Simulation summary

According to optB88-vdW, RhAl3 (space group #15) (remark: doubtful: it relaxed to a cell whose proportions differ from the given one's by over 8%) has a calculated bandgap energy of 0.00 eV.

According to DFT-r2SCAN, Rb2KBr3 (space group #164) has a calculated bandgap energy of 4.92 eV.

At the HSE12s level, HfTa4NbC6 (space group #156) shows a calculated bandgap energy of 0.00 eV.

According to DFT-HSE06, W2CrSe4Te2 (space group P3m1) (-3.6% uniaxial strain along [0001], other dimensions held) (remark: not the ground state; doubtful) has a calculated bandgap energy of 1.18 eV.

At the DD-r2SCANH level, BaZnTe2O7 (space group #40) (under 5 GPa) shows a calculated bandgap energy of 4.54 eV.

According to SCAN, Cs2PbCl5Br (space group #107) has a calculated bandgap energy of 1.20 eV.

At the DFT-HSE06 level, Ti2Pb (space group #194) shows a calculated bandgap energy of 0.00 eV.

At the DFT-HSE06 level, Mg2ZnO3 (space group #71) shows a calculated bandgap energy of 4.70 eV.

At the DFT-HSE06 level, PdAgZn2 (space group #225) shows a calculated bandgap energy of 0.00 eV.

According to DFT-HSE06, PbSi4C4Sn (space group #156) has a calculated bandgap energy of 0.00 eV.

At the PBE0 level, CsGeSbI6 (space group #149) (under 4 GPa) shows a calculated bandgap energy of 3.32 eV.

At the HISS+SOC level, TiZn2Al (space group #123) shows a calculated bandgap energy of 0.00 eV.

At the optB88-vdW level, ordered Mg0.25Zn0.75O (space group #38) shows a calculated bandgap energy of 1.36 eV. When Mg0.25Zn0.75O (alloy, P63mc) is measured, the band gap is 3.83 eV (film, optical absorption).

At the HSE12s+SOC level, ordered SrNiRuSi1.5Ge0.5 (space group #5) shows a calculated bandgap energy of 0.00 eV.

At the DFT-HSE06 level, AuCuHgSnS4 (space group #82) shows a calculated bandgap energy of 0.42 eV.

At the DFT-PBEsol level, ordered In0.6Ga0.2Al0.2P (space group #8) (under 4 GPa) shows a calculated bandgap energy of 1.29 eV.

At the r2SCAN+SOC level, Sn3GeSi (space group R3m) shows a calculated bandgap energy of 0.00 eV.

According to DFT-HSE06, Zn4Si (space group #87) has a calculated bandgap energy of 0.00 eV.

According to r2SCAN+D3(BJ), Hf2TiSe6 (space group #164) has a calculated bandgap energy of 0.23 eV.

According to DFT-HSE06, PbSn4O9 (space group #5) has a calculated bandgap energy of 3.70 eV.

At the PBEsol+DMFT level, TaNi (space group #129) (biaxial ε∥ = +0.75%, (001) plane) shows a calculated bandgap energy of 0.00 eV.

According to MS2, Pt2Al (space group Fm-3m) has a calculated bandgap energy of 0.00 eV.

At the DD-RSH-CAM level, Rb2ZrCl2Br4 (space group #12) (uniaxial [010] strain of -2%) shows a calculated bandgap energy of 5.58 eV.

At the DFT-HSE06 level, ordered Rb0.5K0.5CdAs (space group #164) (in the RbKCd2P2 lattice) shows a calculated bandgap energy of 0.75 eV.